Calculated properties

Task: estimate the PBE result for CuGaF4 (space group No. 65) (on the lattice of CuInF4) (remark: doubtful).
Answer: density of states within about 0.2 eV of the Fermi level 0.262 states/eV per atom

Q: What does TPSS give for HfZr2C2N (space group No. 156)?
A: The density of states within about 0.2 eV of the Fermi level is 0.167 states/eV per atom.

Q: What does LDA+U give for CuPt2O3 (space group No. 139)?
A: The density of states within about 0.2 eV of the Fermi level is 0.555 states/eV per atom.

Task: estimate the PBE result for RhAuSn2 (space group P-3m1).
Answer: density of states within about 0.2 eV of the Fermi level 0.470 states/eV per atom, mean Fermi velocity 7.795 10⁵ m/s, shear modulus (Hill average) 33.12 GPa, Young's modulus (Hill average) 89.74 GPa, elastic constant C11 132.9 GPa and elastic constant C12 93.42 GPa

Q: What does PBEsol give for LiMg2Pt (space group No. 225) (+0.5% biaxial strain in the (001) plane)?
A: The density of states within about 0.2 eV of the Fermi level is 0.366 states/eV per atom, the mean Fermi velocity is 8.125 10⁵ m/s, the energy relative to the unstrained cell is 0.146 meV/atom and the mean in-plane stress, positive in tension is 0.370 GPa.

Q: What does r2SCAN give for Ta3Mo (space group No. 10)?
A: The density of states within about 0.2 eV of the Fermi level is 0.998 states/eV per atom.

Task: estimate the WC result for a 2D sheet of MoTiSe3Te.
Answer: density of states within about 0.2 eV of the Fermi level 0.539 states/eV per atom

Task: estimate the PBE result for Mo2Ir (space group No. 225).
Answer: density of states within about 0.2 eV of the Fermi level 1.021 states/eV per atom and mean Fermi velocity 3.652 10⁵ m/s

Q: What does PBE give for HfTiVN3 (space group No. 156) (on the lattice of HfTiNbN3)?
A: The density of states within about 0.2 eV of the Fermi level is 0.506 states/eV per atom.

Q: What does r2SCAN give for ordered PbGe0.5Si2.5 (space group No. 35)?
A: The density of states within about 0.2 eV of the Fermi level is 0.035 states/eV per atom.

Task: estimate the PBE result for ZrHfSi2 (space group Pmmm) (on the lattice of ZrTiSi2).
Answer: density of states within about 0.2 eV of the Fermi level 0.405 states/eV per atom and mean Fermi velocity 5.420 10⁵ m/s

Task: estimate the RPBE result for Ir2CoNiSi4 (space group No. 6) (+5.4% shear strain between [001] and [010]) (remark: doubtful).
Answer: density of states within about 0.2 eV of the Fermi level 0.254 states/eV per atom

Q: What does PBEsol give for Co2Cu (space group No. 164) (-1.5% biaxial strain in the (0001) plane)?
A: The density of states within about 0.2 eV of the Fermi level is 0.765 states/eV per atom, the mean Fermi velocity is 3.652 10⁵ m/s, the spin polarisation near the Fermi level is -56.19 %, the largest spin moment on one atom is 1.547 μB, the energy relative to the unstrained cell is 7.501 meV/atom and the mean in-plane stress, positive in tension is -7.537 GPa.

Q: What does PBE give for triiron aluminide (space group No. 225)?
A: The density of states within about 0.2 eV of the Fermi level is 0.892 states/eV per atom, the mean Fermi velocity is 2.514 10⁵ m/s, the spin polarisation near the Fermi level is -49.57 %, the shear modulus (Hill average) is 63.46 GPa, the Young's modulus (Hill average) is 169.5 GPa and the elastic constant C11 is 194.7 GPa.
In the lab, Fe3Al (Fm-3m) shows a Young's modulus of 141 GPa and a C11 of 179 GPa (sound velocities).

Q: What does PBEsol give for a 2D sheet of SbVSe4 (+0.8% uniaxial strain in its plane, at right angles to a shortest lattice vector)?
A: The density of states within about 0.2 eV of the Fermi level is 0.497 states/eV per atom, the largest spin moment on one atom is 0.380 μB, the energy relative to the unstrained cell is 0.197 meV/atom and the uniaxial stress, positive in tension is 0.318 N/m.

Task: estimate the PBEsol result for Zr3Mo3GaSn (space group No. 146) (at 9 GPa).
Answer: density of states within about 0.2 eV of the Fermi level 1.060 states/eV per atom

Q: What does RPBE give for rock-salt yttrium arsenide (space group No. 225)?
A: The density of states within about 0.2 eV of the Fermi level is 0.105 states/eV per atom.

Task: estimate the r2SCAN+rVV10 result for MnP-type platinum monogermanide (space group No. 62).
Answer: density of states within about 0.2 eV of the Fermi level 0.229 states/eV per atom

Q: What does LDA give for a sheet of Mo2ReS5Se (+2% uniaxial strain along a shortest lattice vector)?
A: The density of states within about 0.2 eV of the Fermi level is 0.456 states/eV per atom.

Task: estimate the PBE result for TiMoC (space group No. 157).
Answer: density of states within about 0.2 eV of the Fermi level 0.602 states/eV per atom

Task: estimate the PBE result for AuZn (space group No. 194) (remark: doubtful).
Answer: density of states within about 0.2 eV of the Fermi level 0.266 states/eV per atom and mean Fermi velocity 10.39 10⁵ m/s

Q: What does rev-vdW-DF2 give for SnCdSSe (space group No. 6) (-1.5% biaxial strain in the (001) plane)?
A: The density of states within about 0.2 eV of the Fermi level is 0.116 states/eV per atom, the energy relative to the unstrained cell is 2.699 meV/atom and the mean in-plane stress, positive in tension is -1.260 GPa.

Q: What does LDA give for δ-zirconium dihydride?
A: The density of states within about 0.2 eV of the Fermi level is 0.453 states/eV per atom and the mean Fermi velocity is 2.621 10⁵ m/s.

Task: estimate the PBE result for MnFe2Pt (space group No. 25) (+2% biaxial strain in the (100) plane).
Answer: density of states within about 0.2 eV of the Fermi level 0.771 states/eV per atom, spin polarisation near the Fermi level -20.79 % and largest spin moment on one atom 3.379 μB